{"compound": "LiSb3O4Cl2", "space_group": "Amm2", "method": "r2SCAN+rVV10", "bulk modulus [GPa]": 64}
{"compound": "Heusler FeCo2Ge", "space_group": "Fm-3m, #225", "method": "r2SCAN+DMFT at 600 K with a fixed double counting, paramagnetic", "paramagnet's gap by DMFT [eV]": 0.0, "largest instantaneous local moment along one axis by DMFT [μB]": 2.76, "paramagnet's largest lasting local moment along one axis by DMFT [μB]": 2.56}
{"compound": "hexagonal TiO", "space_group": "P-62m, #189", "method": "r2SCAN, at 300 K with vibrations", "volume at 300 K with vibrations by r2SCAN [Å³ per atom]": 10.37, "lab value": "TiO (Fm-3m): volume 9.89 Å³/atom (diffraction)"}
{"compound": "orthorhombic Pd5Fe", "space_group": "Cmmm, #65", "method": "DFT-r2SCAN", "bulk modulus [GPa]": 185}
{"compound": "rhombohedral MnNi3Mg3O8", "space_group": "R-3m, #166", "system": "(0001) face", "method": "r2SCAN+U", "surface energy [J/m²]": 2.16}
{"compound": "tetragonal MnAg2GeS4", "space_group": "I-4, #82", "method": "DFT-HSE06", "formation energy [eV per atom]": -0.56}
{"compound": "cubic BaSbO3", "space_group": "Fm-3m, #225", "system": "(311) face", "method": "DFT-r2SCAN", "surface energy [J/m²]": 0.35}
{"compound": "tetragonal NbSr2O4", "space_group": "I4/mmm, #139", "system": "(101) face", "method": "DFT-r2SCAN", "surface energy [J/m²]": 0.87}
{"compound": "monoclinic PrKSiS4", "space_group": "P2_1, #4", "method": "DFT-r2SCAN", "formation energy [eV per atom]": -1.65}
{"compound": "hexagonal AlB2", "space_group": "P6/mmm, #191", "method": "DFT-r2SCAN", "formation energy [eV per atom]": -0.04, "lab value": "formation enthalpy -66.94 kJ/mol (298 K)"}
{"compound": "chalcopyrite InLiTe2", "method": "r2SCAN+rVV10", "magnetic moment [μB per atom]": 0.00}
{"compound": "L12 TaIr3", "space_group": "Pm-3m", "system": "(221) surface", "method": "DFT-r2SCAN", "surface energy [J/m²]": 3.22}
{"compound": "Zr3S", "space_group": "P42/n", "system": "(130) surface", "method": "DFT-r2SCAN", "work function [eV]": 3.21}
{"compound": "orthorhombic ZrSi2", "space_group": "Cmcm, #63", "method": "DFT-r2SCAN", "formation energy [eV per atom]": -0.66, "lab value": "formation enthalpy -159.41 kJ/mol, or -0.55073 eV/atom (298 K)"}
{"compound": "monoclinic GaAgTeS", "space_group": "Cc, #9", "method": "r2SCAN+rVV10", "shear modulus [GPa]": 18, "Young's modulus [GPa]": 49}
{"compound": "cubic RhCa", "space_group": "Pm-3m, #221", "system": "(111) face", "method": "DFT-r2SCAN", "surface energy [J/m²]": 0.87}